DFT results

| Compound | Symmetry | System | Functional | Remark | Result | observed |
|---|---|---|---|---|---|---|
| TiAsCl | P3m1 | under -1% of biaxial strain in the (0001) plane | DFT (r2SCAN) | - | computed widest gap near the Fermi level 0.546 eV; computed gap between filled and empty levels 0.546 eV | - |
| AlB3N3P | Cm, no. 8 | (010)-oriented surface, 7.0 Å thick layer | DFT (PBE) | - | electron affinity 4.14 eV | - |
| Y2ClF | - | 2D slab | DFT (PBE) | - | work function 3.89 eV | - |
| BiSb3Se3Te3 | Cm, no. 8 | - | DFT (PBE) | without LO-TO splitting | top optical phonon 177 cm-1 | - |
| Ti2HfCN2 | P3m1, no. 156 | Zr_Hf center, substituted fraction x = 1/4 | PET-MAD-S 1.6 (machine-learned potential) | - | substitution energy 0.18 eV | - |
| GeSn3O8 | P2/m, no. 10 | - | HSE06@PBE | - | computed widest gap near the Fermi level 2.744 eV; computed gap between filled and empty levels 2.744 eV | - |
| W3MoO12 | Pmm2, no. 25 | Nb_W center (site 2 of 2), substituted fraction x = 1/6 | DFT (PBEsol) | - | substitution energy -0.01 eV | - |
| SnGe6C | P3m1, no. 156 | neutral V_Ge center (site 4 of 6), supercell size: 32 atoms, reference: pure elements | DFT (PBEsol) | - | defect formation energy 2.00 eV | - |
| B2 PdAl | - | (110)-oriented surface, 12.9 Å thick layer | DFT (PBEsol) | - | work function 4.83 eV | - |
| BaFe2P2 | I4/mmm, no. 139 | (101)-oriented surface, 14.5 Å thick layer | DFT (PBEsol) | doubtful | surface energy 1.64 J/m2 | - |
| WGeSi | I4mm, no. 107 | (110)-oriented surface, 13.8 Å thick layer | DFT (PBEsol) | - | mean distance to the nearest neighbour 2.566 Å; distance between the film's outermost nuclei 11.87 Å; shortest distance between two atoms 2.485 Å | - |
| α-PbO | P4/nmm | sheet, 1 layer | RPBE | - | ionization energy 4.48 eV | - |
| PdNiGe | Pmn2_1, no. 31 | (100)-oriented surface, 3.9 Å thick layer | MACE-MPA-0 (machine-learned potential) | - | surface energy 1.30 J/m2 | - |
| CaCH2O3Cl | C2/m, no. 12 | La_Ca center, substituted fraction x = 1/4 | DFT (r2SCAN) | - | lattice constant a 9.851 Å; lattice constant b 7.314 Å; lattice constant c 7.054 Å; mean distance from the doped site to its 6 nearest neighbours 2.512 Å; change in volume per atom 2.468 % | - |
| KNa3Ba2Sn2O8 | P1 | - | MACE-MPA-0 (machine-learned potential) | - | shear modulus (Hill average) 30.04 GPa; Young's modulus (Hill average) 75.14 GPa; highest zone-centre vibration of the computed cell 499.9 cm⁻¹; energy of mixing from K2BaSnO4 and Na2BaSnO4 in the C2/m structure 12.18 meV/atom | - |
| MgGeN2 | P3m1, no. 156 | - | MS2 | - | computed band gap 0.32 eV | MgGeN2 (Pna21): band gap = 4.28 eV (film, optical transmittance) |